DFT results

We ran r²SCAN on rhombohedral MgAlInSnO6 [R3, No. 146] and found that its calculated lowest direct band-gap energy E_dir is 3.457 eV.
We ran v2-sregTM on rhombohedral CdHgSSe [R3m, No. 160] (remark: doubtful: the gap is so narrow that the bands may be crossed or inverted) and found that its calculated lowest direct band-gap energy E_dir is 0.024 eV.
We ran HSE06 on wurtzite-derived Zn2PN3 and found that its calculated lowest direct band-gap energy E_dir is 5.000 eV.
We ran HSE06 on orthorhombic MgGeO3 [Pbca, No. 61] (-0.75% biaxial strain parallel to (001)) and found that its calculated lowest direct band-gap energy E_dir is 5.074 eV, its hole conductivity effective mass (directional harmonic mean) is 6.368 m_0, its E(ε) − E(0) is 0.883 meV/atom and its average of the two in-plane principal stresses (tension taken as positive) is -1.685 GPa. In the lab, unstrained MgGeO3 (Pbca) shows an optical gap of 5.68 eV (polycrystal, 295 K, diffuse reflectance).
We ran B3PW91 on monoclinic Ba2La2Cu2Se3S3 [Pm, No. 6] (+4.5% biaxial strain parallel to (001)) and found that its calculated lowest direct band-gap energy E_dir is 2.428 eV.
We ran LDA on triclinic CH3F2NOS [P-1, No. 2] and found that its calculated lowest direct band-gap energy E_dir is 5.148 eV.
We ran PBEsol on Mg2Zn3Se2O3 [P1] (on the lattice of Mg2Zn3S2O3) and found that its calculated lowest direct band-gap energy E_dir is 1.271 eV.
We ran HSE06 on orthorhombic GeSe (uniaxially strained by -1.5% along [010]) and found that its calculated lowest direct band-gap energy E_dir is 1.298 eV. In the lab, unstrained GeSe (Pnma) shows a smallest direct gap of 1.15 eV (single crystal, room-temperature absorption).
When tetragonal CdSn3O4 [P4mm, No. 99] (cell parameters taken from MgSn3O4) is calculated with HSE06@PBE, the calculated lowest direct band-gap energy E_dir is 1.667 eV.
When cubic Xe [Fm-3m, No. 225] is calculated with HSEsol, the calculated lowest direct band-gap energy E_dir is 7.319 eV. Experiment gives Xe (solid, Fm-3m) a band gap of 9.28 eV (exciton absorption spectrum).
We ran HSE06 on orthorhombic BaMgF4 [Cmcm, No. 63] (+3% strain along [010], no Poisson relaxation) and found that its calculated lowest direct band-gap energy E_dir is 9.057 eV, its E(ε) − E(0) is 2.175 meV/atom and its σ_uniaxial (tensile > 0) is 1.974 GPa. In the lab, unstrained BaMgF4 (Cmc21) shows an optical gap of 9.5 eV (absorption onset from transmission and excitation spectra).
We ran WC on orthorhombic La4NiO8 [Cmmm, No. 65] ([010]–[001] shear strain: +4.5%) and found that its calculated lowest direct band-gap energy E_dir is 0.811 eV.
We ran r2SCAN+D3(BJ) on C6I6 [P21/c] and found that its calculated lowest direct band-gap energy E_dir is 1.395 eV.
When rhombohedral InGa4PAs4 [R3m, No. 160] is calculated with HSE06, the calculated lowest direct band-gap energy E_dir is 0.930 eV.
We ran r2SCAN0 on BeFeSi [I4mm] and found that its calculated lowest direct band-gap energy E_dir is 3.047 eV.
When Sr2CaMgCl8 [Cmmm] (+1% biaxial strain in the (100) plane) is calculated with HSE06, the calculated lowest direct band-gap energy E_dir is 6.170 eV, the E(ε) − E(0) is 1.038 meV/atom and the average of the two in-plane principal stresses (tension taken as positive) is 0.670 GPa.
We ran HSE06 on Pb2MoWO8 [I-4] and found that its calculated lowest direct band-gap energy E_dir is 4.289 eV and its hole conductivity effective mass (directional harmonic mean) is 1.303 m_0.
When Hg2SnSiP4 [I-4] (on the lattice of Hg2GeSiP4) is calculated with PBEsol, the calculated lowest direct band-gap energy E_dir is 0.834 eV.
When orthorhombic PbCd3SeTe3 [Pmm2, No. 25] (+1% biaxial strain parallel to (001)) is calculated with HSE06, the calculated lowest direct band-gap energy E_dir is 2.189 eV, the E(ε) − E(0) is 0.581 meV/atom and the average of the two in-plane principal stresses (tension taken as positive) is 0.303 GPa.
We ran HSE06 on SrN6 [P21/m] and found that its calculated lowest direct band-gap energy E_dir is 5.167 eV.
We ran r2SCANh on MoSn2S5Se [Cm] (remark: doubtful) and found that its calculated lowest direct band-gap energy E_dir is 0.465 eV.
We ran GW (G₀W₀@HSE06) on In3GaP2As2 [Cmm2] and found that its calculated lowest direct band-gap energy E_dir is 1.161 eV.
We ran PBEsol on In2ZrI6 [P-31m] (at 3 GPa) and found that its calculated lowest direct band-gap energy E_dir is 0.403 eV.
We ran HLE17 on orthorhombic CsAgO2 [Cmcm, No. 63] and found that its calculated lowest direct band-gap energy E_dir is 1.566 eV.
We ran PBEsol on orthorhombic Rb2K2Cd2SnSi [Amm2, No. 38] (remark: doubtful: the gap is so narrow that the bands may be crossed or inverted) and found that its calculated lowest direct band-gap energy E_dir is 0.329 eV.
We ran r2SCAN+D3(BJ) on hexagonal ordered InSe0.5S0.5 [P-6m2, No. 187] and found that its calculated lowest direct band-gap energy E_dir is 0.997 eV.
We ran HSE06@PBE on orthorhombic Al4CO4 [Cmc21, No. 36] (uniaxially strained by +1% along [001]) and found that its calculated lowest direct band-gap energy E_dir is 5.243 eV.
We ran B1WC on chalcopyrite CuGaS2 (-1.2% biaxial strain parallel to (110)) and found that its calculated lowest direct band-gap energy E_dir is 2.070 eV. Measurements on unstrained CuGaS2 (chalcopyrite, I-42d) find a band gap of 2.43 eV (300 K).
When hexagonal NaNbS2 [P-6m2, No. 187] is calculated with LDA, the calculated lowest direct band-gap energy E_dir is 1.490 eV.
We ran DD-r2SCANH on triclinic C5H9NO6S [P-1, No. 2] and found that its calculated lowest direct band-gap energy E_dir is 6.904 eV.
We ran evGW@r2SCAN on monoclinic C2H12F6N6Ti [C2/m, No. 12] (+1.2% biaxial strain parallel to (001)) and found that its calculated lowest direct band-gap energy E_dir is 8.927 eV.
When BaCaPBr [R-3m] is calculated with PBEsol, the calculated lowest direct band-gap energy E_dir is 2.051 eV.